First-principles data

compound	space group	system	lab value	method	remark	result
MoHfP	P-62m, no. 189	(10-11) face	-	DFT (r2SCAN)	-	E_surf 2.65 J/m2
MnGe2Se4	Pnma, no. 62	-	-	r2SCANh	-	calculated electronic band gap 1.61 eV
KSbTeO6	Imma, no. 74	-	-	DFT (r2SCAN)	-	net spin moment 0.00 μ_B/atom
AlSbSe3	Pmc21, no. 26	-	-	HSE06+D3	-	calculated smallest direct band-gap energy Eg,dir 2.17 eV; theoretical density 5.14 g/cm3
ThTc2Si2	I4/mmm	-	-	r2SCAN+DMFT at 600 K with a fixed double counting, paramagnetic	-	DMFT-calculated electronic gap of the paramagnet 0.0 eV; DFT+DMFT mass enhancement factor 1.13; maximum DMFT instantaneous local moment √⟨m_z²⟩ 1.65 Bohr magnetons; largest long-lived local moment along one axis in paramagnetic DMFT 0.15 Bohr magnetons
Mn4Cu3SrO12	Im-3, no. 204	-	-	r2SCAN+DMFT at 600 K	-	minimum of the magnetic-ion character at the VBM and at the CBM (DMFT, 0 if gapless or if the gap is set by a wide band) 14 %
ZnSe2 (zinc diselenide)	P-421m, no. 113	-	-	DFT (r2SCAN)	-	heat of formation -0.47 eV/atom
WLa2O6	I-42m, no. 121	-	-	G0W0 with the Bethe-Salpeter equation (from r2SCAN)	estimated for the indirect exciton, with the direct one at 5.34 eV	calculated optical bandgap at the G0W0/BSE level 5.18 eV
Cd2BaP2	P-3m1, no. 164	-	band gap = 1.46 eV (powder, photoluminescence)	hybrid DFT (HSE06)	-	calculated electronic band gap 1.54 eV
LaMg4Ni2	P42/mnm	-	-	DFT (r2SCAN)	-	heat of formation -0.13 eV/atom
Dy3CrS6	Pnnm	-	-	DFT (r2SCAN)	-	modulus of rigidity (G) 50 GPa; elastic modulus 128 GPa
SnMn	P6/mmm, no. 191	-	-	DFT (r2SCAN)	-	modulus of rigidity (G) 48 GPa; elastic modulus 115 GPa
VCrC	P21212	-	-	DFT (r2SCAN)	-	heat of formation -0.28 eV/atom
VMg2O3	C2/m, no. 12	-	-	r2SCAN+U	-	incompressibility 173 GPa
Ga6V2Hf3	Pmmn, no. 59	-	-	DFT (r2SCAN)	-	maximum local moment m_max 1.54 Bohr magnetons; saturation magnetization 0.00 T; magnitude of the spin polarisation P at the Fermi energy 0.00 %; energy of the lowest non-ferromagnetic order relative to the ferromagnetic state -95 meV per magnetic atom
FeO (iron(II) oxide)	C2/c, no. 15	-	FeO (Fm-3m): ordered moment = 4.03 μB (for Fe, for the composition Fe₀.₉₉O, at 8 K, by neutron diffraction, on a powder)	r2SCAN+U+rVV10	-	maximum local moment m_max 3.39 Bohr magnetons; saturation magnetization 0.00 T; energy of the lowest non-ferromagnetic order relative to the ferromagnetic state -51.9 meV per magnetic atom